Simulation summary

Calculations on NaTlSSe [I212121] with r2SCAN+D3(BJ)-ATM+SOC yield a computed E$_{gap}$ of 1.2 eV.

With hybrid DFT (HSE06), we obtain for Cd₄SSeTe₂ [R3m] ((0001) in-plane biaxial strain of +1%) a computed E$_{gap}$ of 1.0 eV.

Calculations on SnZnS$_2$ [#160] ((0001) in-plane biaxial strain of +0.75%) with hybrid DFT (HSE06) yield a computed E$_{gap}$ of 1.6 eV.

In experiments on unstrained LuVO4 (I41/amd), the band gap is 3.79 eV (normal-incidence reflectance maximum). With DD-RSH-CAM+SOC, we obtain for zircon lutetium vanadate (under uniaxial strain of +2% in the [110] direction) a computed E$_{gap}$ of 6.1 eV.

With DFT (LDA), we obtain for Ga2Se2Te [I41md] (+3% biaxial strain in the (100) plane) a computed E$_{gap}$ of 1.4 eV.

Calculations on NbPtSi [#186] with HSE12 yield a computed E$_{gap}$ of 0.0 eV.

Calculations on MgTaVO$_2$F$_8$ [#8] with optB88-vdW yield a computed E$_{gap}$ of 2.3 eV.

With hybrid DFT (HSE06), we obtain for V$_5$Mo [#164] a computed E$_{gap}$ of 0.0 eV.

With DSH, we obtain for Li2AlIrO4 [P2/m] a computed E$_{gap}$ of 4.9 eV.

With DFT (r2SCAN), we obtain for Zr$_3$MoAu$_2$ [#123] a computed E$_{gap}$ of 0.0 eV.

Calculations on potassium rubidium palladium hydride (KRb₃Pd₂H₄) [Amm2] (ε = -2.4% along [010], all other strain components zero) with DD-RSH-CAM yield a computed E$_{gap}$ of 2.3 eV.

Calculations on Sc4SbTe4 [C2/m] (-3% uniaxial strain along [001]) with hybrid DFT (HSE06) yield a computed E$_{gap}$ of 0.0 eV.